Calculated properties

PET-OMAD-S (machine-learned potential) run on MoReS4, sheet, +2% biaxial strain in its plane (remark: without LO-TO splitting) finished: top optical phonon = 404 cm⁻¹
SevenNet-0 (machine-learned potential) run on InGa3AlP5 [Imm2, orthorhombic] (remark: without LO-TO splitting) finished: top optical phonon = 392 cm⁻¹
PET-MAD-S 1.6 (machine-learned potential) run on AgInSn [F-43m, cubic] (remark: without LO-TO splitting) finished: top optical phonon = 131 cm⁻¹
SevenNet-0 (machine-learned potential) run on Pt2SiGe [Pmc21] (remark: without LO-TO splitting) finished: top optical phonon = 366 cm⁻¹
MACE-MPA-0 (machine-learned potential) run on ordered Hf0.2Zr0.8N [I4/m, tetragonal] (remark: without LO-TO splitting) finished: top optical phonon = 482 cm⁻¹
Tersoff (force field) run on ordered Si0.125Ge0.875 [Pmm2, orthorhombic], sheared by +0.75% between the [100] and [010] axes (remark: without LO-TO splitting) finished: top optical phonon = 424 cm⁻¹
LDA run on ScPO4 [I-4] (remark: without LO-TO splitting) finished: top optical phonon = 1101 cm⁻¹
SevenNet-l3i5 (machine-learned potential) run on brannerite-type thorium titanate, +2% [001] uniaxial strain (remark: without LO-TO splitting) finished: top optical phonon = 717 cm⁻¹ [lab value: unstrained ThTi2O6 (brannerite (monoclinic), C2/m): highest zone-centre phonon 765 cm⁻¹ (ceramic, Raman spectroscopy)]